Computed values

MgZn3S4 (R-3); HSE06 hybrid DFT; theoretical band gap Eg 2.64 eV [lab value: Zn0.75Mg0.25S (alloy, P63mc): band gap = 3.95 eV (film, 300 K, optical transmission)]
MgW2CoP4 (No. 187); r2SCAN+rVV10; theoretical band gap Eg 0.00 eV
Cs4CuGaSe4 (No. 23); HSE06 hybrid DFT; theoretical band gap Eg 2.64 eV
Sc2O2(SeO3) (No. 2); HSE06 hybrid DFT; theoretical band gap Eg 5.63 eV
Ba2Al2Te5 (C2/c); r2SCAN meta-GGA; theoretical band gap Eg 2.12 eV
gadolinium pyrosilicate (No. 14); HSE06 hybrid DFT; theoretical band gap Eg 6.43 eV
CuAl2SiTe6 (No. 166); r2SCAN+rVV10; theoretical band gap Eg 0.00 eV
beryllium phosphorus nitride (No. 227); HSEsol; theoretical band gap Eg 5.13 eV
Hf2ZrNi9 (P63/mmc); r2SCAN meta-GGA; theoretical band gap Eg 0.00 eV
CsTlGe2Te3 (No. 198); r2SCANh; theoretical band gap Eg 2.01 eV
Sr2Ga6O9S2 (No. 155); r2SCANh; theoretical band gap Eg 4.18 eV
Zr4C3 (No. 15); r2SCAN meta-GGA; theoretical band gap Eg 0.00 eV